DFT results

Task: estimate the r2SCAN+D3(BJ) result for monoclinic TaInS₂Se₂ [#6].
Answer: lattice constant a 5.979 Å, lattice constant b 3.627 Å, lattice constant c 6.703 Å, density 5.922 g/cm³, mean distance to the nearest neighbour 2.515 Å and β of the conventional cell 92.49 °

Task: estimate the PW91 result for cubic indium monophosphide [#216].
Answer: theoretical smallest direct gap 0.406 eV
Experiment gives it a band gap of 1.35 eV (sphalerite, at Γ).

Q: What does PET-OMat-S (machine-learned potential) give for tetragonal CuGaTe₂ (copper gallium ditelluride) [#123]?
A: The formation energy is -0.07 eV per atom.
When CuGaTe2 (I-42d) is measured, the formation enthalpy is -168.2 kJ/mol.

Task: estimate the PBE0@PBE result for monoclinic Pb₃TeO₆ [#11].
Answer: theoretical band gap 2.93 eV

Q: What does HSE06@PBE give for Cd3MgSe3Te [P3m1] (+1.5% uniaxial strain along [11-20], other dimensions held)?
A: The theoretical smallest direct gap is 1.390 eV.

Q: What does HSE06 hybrid DFT give for rhombohedral CuCrS₂ (copper chromium disulfide) [#160] (+1% isotropic strain within the (0001) plane)?
A: The largest spin moment on one atom is 3.068 μB.
In experiments on unstrained CuCrS2 (R3m), the ordered moment is 2.37 μB (for Cr, by neutron diffraction).

Task: estimate the MACE-MPA-0 (machine-learned potential) result for BaAl2PbO6 [P4/mmm].
Answer: lowest optical phonon at the zone centre (negative if imaginary) -67.49 cm⁻¹

Q: What does rVV10 give for Ge3HfSn2O9 [P4mm] (on the lattice of Ge3HfTi2O9)?
A: The mean distance to the nearest neighbour is 2.047 Å and the mean distance from the Sn site to its first shell of neighbours is 1.937 Å.

Q: What does revPBE give for tetragonal ordered Hf₀.₅Zr₀.₅N [#123]?
A: The lowest optical phonon at the zone centre (negative if imaginary) is 170.8 cm⁻¹.

Task: estimate the RPBE result for MoSi2C3 [P3m1] (remark: doubtful: the average over energy may be far from the value at the Fermi level itself, and can even change the other way).
Answer: density of states within about 0.4 eV of the Fermi level 0.342 states/eV per atom

Q: What does DFT (PBEsol) give for orthorhombic LiNa₅S₆ [#38] (+2.4% isotropic strain within the (010) plane)?
A: The lattice constant a is 5.321 Å, the lattice constant b is 12.75 Å, the lattice constant c is 7.684 Å, the density is 2.001 g/cm³, the mean distance to the nearest neighbour is 2.497 Å and the shortest distance from S to its first shell of neighbours is 2.128 Å.

Q: What does DFT-LDA give for a free-standing 2D crystal of SnTiSSe₃ (uniaxial ε = +2% along the shortest lattice translation)?
A: The lowest optical phonon at the zone centre (negative if imaginary) is 58.67 cm⁻¹.